DFT results

compound & space group & method & remark & average volume per atom [Å^3/atom] & experiment \\
\hline
monoclinic NaV$_2$O$_4$ & C2/c & RPBE & - & 12 & volume = 11.58 Å³/atom (293 K, diffraction) \\
rhombohedral GdFe$_3$(BO$_3$)$_4$ & R32 & r2SCAN0 & - & 10 & volume = 9.87 Å³/atom (297 K, diffraction) \\
hexagonal VCo$_3$ & P6$_3$/mmc & LAK & - & 12 & VCo3 (P6/mmm): volume = 11.21 Å³/atom (diffraction) \\
spinel FeV$_2$O$_4$ & - & HSE06+D3 & D3 may have made this false & 11 & volume = 10.79 Å³/atom (diffraction) \\
tetragonal La$_3$Si$_2$ & P4/mbm & RPBE & - & 29 & - \\
YAB (YAl$_3$(BO$_3$)$_4$) & - & rev-vdW-DF2 & - & 9 & volume = 9.03 Å³/atom (diffraction) \\
hexagonal Pr$_3$Ga$_3$Ge$_2$O$_{10}$S$_3$ & P$\bar{6}$2c & PBE0 & - & 16 & - \\
cubic perovskite CsCaCl$_3$ & Pm$\bar{3}$m & r2SCAN meta-GGA & - & 32 & - \\